DFT results

Formula; Space group; Case; Method; Volume [Å³ per atom]; experiment
wurtzite InP; P63mc; -0.8% biaxial strain in the (10-10) plane; PET-OMat-S (machine-learned potential); 26.2; unstrained InP (F-43m): volume = 25.03 Å³/atom (diffraction)
C17H22B10; P-1; at 1.5 GPa; PET-OMAD-S+D3(BJ) (machine-learned potential); 7.9; C17H22B10 (P-1) at ambient pressure: volume = 9.63 Å³/atom (293 K, diffraction)
HfVSeTe3; Pm, No. 6; -; r²SCAN+rVV10; 26.9; -
Ta3W13; Amm2, No. 38; under uniaxial strain of +1% in the [010] direction; r²SCAN; 16.4; -
CoCuO4; I41md, No. 109; pressurized to 4 GPa; r²SCAN; 8.8; -
Ga6AlAsSb6; Imm2, No. 44; -; r²SCAN; 27.9; -
Sc4CSeS2; P-1; +1.2% biaxial strain in the (001) plane; HSE06; 17.3; -
Ta2Nb2VN5; P-6m2, No. 187; biaxial ε∥ = +1.5%, (0001) plane; PET-OMAD-S (machine-learned potential); 10.5; -
SnGe12Si3; Pm; -; PBEsol; 23.0; -
LaPdSn2; Pnma, No. 62; -; PBEsol; 23.7; -
Sc2Cu2Al2InSn; Cmmm, No. 65; biaxial ε∥ = +0.75%, (100) plane; PBEsol; 17.6; -
CaMnRuGe2; I-4m2, No. 119; magnetic configuration: parallel; AM05; 17.3; -